{"formula": "LiAlH4", "sg": "P-43m, No. 215", "case": "biaxially strained by +0.75% in the (110) plane", "xc": "MACE-MPA-0 (machine-learned potential)", "cell volume per atom [Å³/atom]": 12, "experiment": "unstrained LiAlH4 (P21/c): volume = 11.47 Å³/atom (diffraction)"}
{"formula": "Y2FeAlO6", "sg": "Fm-3m, No. 225", "xc": "DFT-PBEsol", "remark": "doubtful: it includes the strain energy of another functional's geometry", "formation energy [eV per atom]": -2.8}
{"formula": "Ta2NbAl9", "sg": "Fmmm, No. 69", "case": "uniaxial strain ∥ [001]: +1.6%", "xc": "DFT-PBE", "cell volume per atom [Å³/atom]": 16}
{"formula": "In2GeSiO7", "sg": "Cm, No. 8", "case": "biaxially strained by -2% in the (001) plane", "xc": "DFT-PBEsol", "unit cell dimension a [Å]": 6.449, "b-axis lattice constant [Å]": 8.572, "c [Å]": 4.921, "volumetric mass density [g/cc]": 5.497, "nearest-neighbor distance averaged over all atoms [Å]": 1.759, "smallest first-neighbour distance of silicon [Å]": 1.604}
{"formula": "Ta3Nb2VN6", "sg": "P-6, No. 174", "case": "uniaxial strain ∥ [0001]: -0.5%", "xc": "DFT-PBEsol", "N(E) within ~0.4 eV of EF [states/eV per atom]": 0.160, "strain-induced change in total energy [meV atom⁻¹]": 0.515, "uniaxial stress (tension positive) [GPa]": -3.095}
{"formula": "Ge2N2O", "sg": "Imm2", "case": "+3% uniaxial strain along [010]", "xc": "PBE+D3", "calculated energy band gap [eV]": 2.4}
{"formula": "ZnAl2O4 spinel", "xc": "DFT (LDA)", "remark": "doubtful", "hole effective mass (harmonic mean over directions) [m0]": 0.898}
{"formula": "ordered W0.5Mo0.5", "sg": "Pmmm, No. 47", "xc": "DFT-PBEsol", "longest W bond length in the first coordination shell [Å]": 2.724}
{"formula": "InBP2", "sg": "P-6m2, No. 187", "xc": "DFT (LDA)", "mean Fermi speed [10⁵ m/s]": 3.124}
{"formula": "CdZnSnO4", "sg": "Imma", "xc": "DFT-PBEsol", "unit cell dimension a [Å]": 6.259, "b-axis lattice constant [Å]": 6.400, "c [Å]": 8.862, "volumetric mass density [g/cc]": 6.745, "nearest-neighbor distance averaged over all atoms [Å]": 2.036}
{"formula": "NiO", "sg": "Fm-3m", "xc": "DFT (LDA)", "remark": "not the ground state", "net magnetization [μB/atom]": 0.3}
{"formula": "Zn2ZrGeO6", "sg": "R3, No. 146", "xc": "rigid-ion Morse (force field)", "C44 [GPa]": 110.7}
{"formula": "CuBi", "sg": "Fm-3m", "xc": "DFT-PBEsol", "cell volume per atom [Å³/atom]": 21}
{"formula": "RbKRhF6", "sg": "F-43m, No. 216", "case": "uniaxial strain ∥ [001]: -1.5%", "xc": "SevenNet-l3i5 (machine-learned potential)", "strain-induced change in total energy [meV atom⁻¹]": 0.214, "uniaxial stress (tension positive) [GPa]": -0.252}
{"formula": "Ta2NbC3", "sg": "I4/mmm, No. 139", "case": "[100], [001] shear strain component = +1.5%", "xc": "DFT-PBE", "nearest-neighbor distance averaged over all atoms [Å]": 2.223, "smallest first-neighbour distance of carbon [Å]": 2.207, "longest C bond length in the first coordination shell [Å]": 2.269}
{"formula": "ZrWMo2N4", "sg": "P2/m, No. 10", "case": "biaxially strained by +1% in the (010) plane", "xc": "DFT-PBEsol", "calculated energy band gap [eV]": 0.0}
{"formula": "Sn4PbGeSe6", "sg": "C2/m, No. 12", "xc": "PET-OMAD-S (machine-learned potential)", "lowest optical phonon frequency at Γ (imaginary shown as negative) [cm^-1]": -42.31}
{"formula": "TaWAs2", "sg": "Pmm2", "xc": "DFT-r2SCAN", "calculated energy band gap [eV]": 0.0}
{"formula": "Ta2ReMoSe8", "sg": "P3m1", "xc": "PBE+D3(BJ)", "net magnetization [μB/atom]": 0.0}
{"formula": "PbSO3", "sg": "P21/m", "case": "+2.25% biaxial strain in the (010) plane", "xc": "DFT-PBEsol", "hole effective mass (harmonic mean over directions) [m0]": 3.490, "strain-induced change in total energy [meV atom⁻¹]": 4.204, "mean biaxial stress (tension positive) [GPa]": 2.251}
{"formula": "TaTi2C2Si", "sg": "P-6m2, No. 187", "case": "uniaxial strain ∥ [11-20]: +0.8%", "xc": "AM05", "N(E) within ~0.4 eV of EF [states/eV per atom]": 0.358}
{"formula": "LaCuOSe", "sg": "P4/nmm, No. 129", "case": "-1.5% biaxial (110) strain at constant perpendicular cell length", "xc": "LDA (VWN)", "effective mass of electrons [m0]": 0.55}
{"formula": "Al3P2Sb", "sg": "P3m1", "xc": "GW (G₀W₀@LDA)", "calculated minimum vertical band gap [eV]": 1.117}
{"formula": "MoReS4", "sg": "P-6m2", "xc": "rev-vdW-DF2", "formation energy [eV per atom]": -0.7}
{"formula": "LaYAl2O6", "sg": "I-42m, No. 121", "xc": "DFT-PBE", "hole effective mass (harmonic mean over directions) [m0]": 1.065}
{"formula": "ordered Mg0.2Zn0.8O", "sg": "C2/m, No. 12", "xc": "MACE-MPA-0+D3(BJ) (machine-learned potential)", "compression modulus [GPa]": 185}
{"formula": "CrVS4", "sg": "P-6m2", "case": "+1.5% biaxial strain in the (0001) plane", "xc": "LDA (VWN)", "net magnetization [μB/atom]": 0.0}
{"formula": "YInGa2O6", "sg": "R3, No. 146", "case": "biaxially strained by +2% in the (10-10) plane", "xc": "DFT-PBE", "strain-induced change in total energy [meV atom⁻¹]": 6.483, "mean biaxial stress (tension positive) [GPa]": 4.423}
{"formula": "Cu2NCl", "sg": "C2, No. 5", "xc": "PBE+D4", "cell volume per atom [Å³/atom]": 15}
{"formula": "TiMo3Se3Te5", "sg": "P3m1", "xc": "DFT (LDA)", "calculated energy band gap [eV]": 0.0}
{"formula": "NiCu8Sb3", "sg": "I-4m2, No. 119", "case": "uniaxial strain ∥ [001]: -0.5%", "xc": "DFT-PBEsol", "mean lateral strain ε_lat [%]": 0.184}
{"formula": "InGa2Al2As5", "sg": "I-4m2", "case": "+3% biaxial strain in the (001) plane", "xc": "DFT-PBEsol", "unit cell dimension a [Å]": 4.191, "c [Å]": 27.88, "volumetric mass density [g/cc]": 4.632, "nearest-neighbor distance averaged over all atoms [Å]": 2.503, "smallest first-neighbour distance of gallium [Å]": 2.489, "longest Ga bond length in the first coordination shell [Å]": 2.498}